First-principles data

crystal  symmetry  system  experimental value  functional  remark  result
ordered Hf0.6Ti0.4N  No. 166  uniaxially strained by -1% along [0001]  -  GGA-PBEsol  -  a-axis length 3.125 Å; c-axis lattice parameter 37.34 Å; mass per unit volume 11.06 g/cm3; average nearest-neighbor distance 2.178 Å; minimum first-shell coordination distance d_min of N 2.151 Å; maximum distance from N to its first-shell neighbors 2.238 Å
Zn3As2  Pn-3m  at 3 GPa  Zn3As2 (Pn-3m) at ambient pressure: a = 5.81 Å (diffraction); Zn3As2 (phase not stated) at ambient pressure: density 5.528 g/cm³ (298 K)  GGA-PBEsol  -  a-axis length 5.758 Å; mass per unit volume 6.019 g/cm3; average nearest-neighbor distance 2.493 Å; minimum first-shell coordination distance d_min of As 2.493 Å; maximum distance from As to its first-shell neighbors 2.493 Å; volume strain ε_V -3.945 %
Cr4FeSr5O14  No. 164  -  -  PBE+U  -  a-axis length 5.666 Å; c-axis lattice parameter 11.78 Å
SrGd2Se4  I-42d  -  -  PBE+U  -  a-axis length 8.975 Å; c-axis lattice parameter 8.950 Å
ReMoTa2S8  No. 8  -  -  r²SCAN+D3(BJ)  -  a-axis length 12.32 Å; lattice parameter b 3.242 Å; c-axis lattice parameter 11.18 Å; mass per unit volume 6.776 g/cm3; average nearest-neighbor distance 2.412 Å; angle between the a and c axes of the conventional cell 98.86 deg
Bi2Ba2O2Se3  No. 12  uniaxially strained by +0.75% along [010]  -  GGA-PBEsol  -  a-axis length 13.88 Å; lattice parameter b 4.201 Å; c-axis lattice parameter 9.752 Å; mass per unit volume 6.767 g/cm3; average nearest-neighbor distance 2.490 Å; minimum first-shell coordination distance d_min of Ba 2.600 Å
ordered MoS0.5Se1.5  -  two-dimensional (2D) nanosheet, uniaxial ε = -1.5% along the shortest lattice translation  -  GGA-PBEsol  -  a-axis length 3.186 Å; lattice parameter b 5.615 Å; average nearest-neighbor distance 2.448 Å; thickness excluding van der Waals radii 3.392 Å; minimum first-shell coordination distance d_min of S 2.387 Å; maximum distance from S to its first-shell neighbors 2.392 Å
Cd2LaTaN4  I-4m2  at 6 GPa  -  GGA-PBEsol  -  a-axis length 4.502 Å; c-axis lattice parameter 10.63 Å; mass per unit volume 9.263 g/cm3; average nearest-neighbor distance 2.188 Å; minimum first-shell coordination distance d_min of La 2.338 Å; maximum distance from La to its first-shell neighbors 2.609 Å
MnMgS2  No. 8  -  -  GGA-PBE  not the ground state  a-axis length 6.292 Å; lattice parameter b 3.636 Å; c-axis lattice parameter 6.617 Å; mass per unit volume 3.305 g/cm3; average nearest-neighbor distance 2.596 Å; angle between the a and c axes of the conventional cell 107.9 deg
ZrHf2SSe5  No. 156  +1.5% (0001) biaxial strain  -  PBE+D3(BJ)  -  a-axis length 3.762 Å; c-axis lattice parameter 17.92 Å; mass per unit volume 6.617 g/cm3; average nearest-neighbor distance 2.655 Å; minimum first-shell coordination distance d_min of Se 2.676 Å; maximum distance from Se to its first-shell neighbors 2.708 Å
Sn2GeSi7  Cm  -  -  GGA-PBE  -  a-axis length 20.96 Å; lattice parameter b 4.043 Å; c-axis lattice parameter 5.738 Å; mass per unit volume 3.596 g/cm3; average nearest-neighbor distance 2.422 Å; angle between the a and c axes of the conventional cell 105.8 deg
NaCl-type lanthanum arsenide  -  -  a = 6.13 Å (NaCl type (B1))  GGA-PBE  -  a-axis length 6.195 Å; mass per unit volume 5.973 g/cm3; average nearest-neighbor distance 3.098 Å; minimum first-shell coordination distance d_min of La 3.098 Å; maximum distance from La to its first-shell neighbors 3.098 Å
In6Se5S  No. 8  -  -  r²SCAN+D3(BJ)  -  a-axis length 20.38 Å; lattice parameter b 3.998 Å; c-axis lattice parameter 9.581 Å; mass per unit volume 5.314 g/cm3; average nearest-neighbor distance 2.614 Å; angle between the a and c axes of the conventional cell 116.7 deg
silicon-II  -  -  Si (amorphous): density 2.32 g/cm³ (300 K)  GGA-PBEsol  -  a-axis length 4.766 Å; c-axis lattice parameter 2.648 Å; mass per unit volume 3.101 g/cm3; average nearest-neighbor distance 2.473 Å; minimum first-shell coordination distance d_min of Si 2.473 Å; maximum distance from Si to its first-shell neighbors 2.648 Å
NbRuN2  No. 156  -  -  GGA-PBE  -  a-axis length 3.281 Å; c-axis lattice parameter 5.407 Å; mass per unit volume 7.314 g/cm3; average nearest-neighbor distance 1.988 Å; minimum first-shell coordination distance d_min of N 1.914 Å; maximum distance from N to its first-shell neighbors 2.168 Å
MgSiO3  R3c  -  MgSiO3 (enstatite, Pbca): density 3.21 g/cm³ (specific gravity)  r²SCAN  -  a-axis length 4.829 Å; c-axis lattice parameter 12.42 Å; mass per unit volume 3.987 g/cm3; average nearest-neighbor distance 1.804 Å
Zn2CdMgO4  No. 156  -  -  GGA-PBE  -  a-axis length 3.362 Å; c-axis lattice parameter 10.97 Å; mass per unit volume 5.125 g/cm3; average nearest-neighbor distance 2.017 Å; minimum first-shell coordination distance d_min of Zn 1.989 Å; maximum distance from Zn to its first-shell neighbors 2.035 Å
Cd2Zn2LaNaP4  No. 6  uniaxially strained by +2% along [010]  -  GGA-PBEsol  -  a-axis length 6.965 Å; lattice parameter b 4.240 Å; c-axis lattice parameter 7.117 Å; mass per unit volume 5.067 g/cm3; average nearest-neighbor distance 2.589 Å; minimum first-shell coordination distance d_min of Cd 2.535 Å
Co4Rh  No. 166  uniaxially strained by +0.5% along [0001]  -  GGA-PBEsol  -  a-axis length 2.528 Å; c-axis lattice parameter 30.51 Å; mass per unit volume 9.991 g/cm3; average nearest-neighbor distance 2.452 Å; minimum first-shell coordination distance d_min of Co 2.433 Å; maximum distance from Co to its first-shell neighbors 2.593 Å
delafossite CoPdO2  -  uniaxially strained by -3% along [1-100]  unstrained CoPdO2 (3R delafossite, R-3m): a = 2.83, c = 17.73 Å (300 K)  GGA-PBEsol  -  a-axis length 2.759 Å; c-axis lattice parameter 17.72 Å; mass per unit volume 8.248 g/cm3; average nearest-neighbor distance 1.896 Å; minimum first-shell coordination distance d_min of O 1.867 Å; maximum distance from O to its first-shell neighbors 1.985 Å
AlAuRu3B7  No. 6  +1% (001) biaxial strain  -  GGA-PBEsol  -  a-axis length 4.069 Å; lattice parameter b 2.944 Å; c-axis lattice parameter 10.16 Å; mass per unit volume 8.257 g/cm3; average nearest-neighbor distance 1.989 Å; minimum first-shell coordination distance d_min of B 1.768 Å
BiCu2Sb  No. 187  -  -  GGA-PBE  -  a-axis length 4.310 Å; c-axis lattice parameter 5.167 Å; mass per unit volume 9.149 g/cm3; average nearest-neighbor distance 2.655 Å; minimum first-shell coordination distance d_min of Sb 2.786 Å; maximum distance from Sb to its first-shell neighbors 2.786 Å
ordered In0.5Ga0.5Se  -  two-dimensional (2D) nanosheet  -  GGA-PBE  -  a-axis length 3.939 Å; average nearest-neighbor distance 2.592 Å; thickness excluding van der Waals radii 5.125 Å
FeNiSi2  P21  -  -  GGA-PBE  -  a-axis length 4.454 Å; lattice parameter b 4.475 Å; c-axis lattice parameter 4.461 Å; mass per unit volume 6.377 g/cm3; average nearest-neighbor distance 2.312 Å; angle between the a and c axes of the conventional cell 90.59 deg
Ga2Pd2Ce  No. 129  -1.5% (110) biaxial strain  unstrained Ga2Pd2Ce (P4/nmm): a = 4.425, c = 9.845 Å (polycrystal, 295 K, powder XRD)  GGA-PBEsol  -  a-axis length 4.224 Å; c-axis lattice parameter 10.30 Å; mass per unit volume 8.909 g/cm3; average nearest-neighbor distance 2.609 Å; minimum first-shell coordination distance d_min of Pd 2.444 Å; maximum distance from Pd to its first-shell neighbors 2.517 Å
Sr2BaGe3O9  No. 123  +1.5% (110) biaxial strain  -  r²SCAN  -  a-axis length 3.863 Å; c-axis lattice parameter 11.71 Å; mass per unit volume 6.410 g/cm3; average nearest-neighbor distance 2.088 Å; minimum first-shell coordination distance d_min of Ba 2.702 Å; maximum distance from Ba to its first-shell neighbors 2.814 Å
In3Al3Sb3PAs2  Cm  at 1.5 GPa  -  GGA-PBEsol  -  a-axis length 15.85 Å; lattice parameter b 4.223 Å; c-axis lattice parameter 10.12 Å; mass per unit volume 4.954 g/cm3; average nearest-neighbor distance 2.543 Å; minimum first-shell coordination distance d_min of Al 2.393 Å
ReTi3S8  No. 187  at 0.5 gigapascals  -  rev-vdW-DF2  -  a-axis length 3.292 Å; c-axis lattice parameter 23.50 Å; mass per unit volume 4.413 g/cm3; average nearest-neighbor distance 2.421 Å
Zr2SrBaO6  No. 38  +3.6% (001) biaxial strain  -  GGA-PBEsol  -  a-axis length 8.608 Å; lattice parameter b 6.089 Å; c-axis lattice parameter 5.739 Å; mass per unit volume 5.558 g/cm3; average nearest-neighbor distance 2.238 Å; maximum distance from Zr to its first-shell neighbors 2.181 Å
Ir5Ce  No. 191  at 10 gigapascals  Ir5Ce (P6/mmm) at ambient pressure: a = 5.282, c = 4.328 Å (diffraction)  r²SCAN  -  a-axis length 5.190 Å; c-axis lattice parameter 4.298 Å; mass per unit volume 18.23 g/cm3; average nearest-neighbor distance 2.670 Å; minimum first-shell coordination distance d_min of Ir 2.595 Å; maximum distance from Ir to its first-shell neighbors 2.620 Å
AgCu5Al2  R-3m  -  -  r²SCAN  -  a-axis length 4.165 Å; c-axis lattice parameter 20.60 Å; mass per unit volume 7.719 g/cm3; average nearest-neighbor distance 2.490 Å
Co9VNb2  No. 186  -  -  GGA-PBE  -  a-axis length 4.681 Å; c-axis lattice parameter 15.29 Å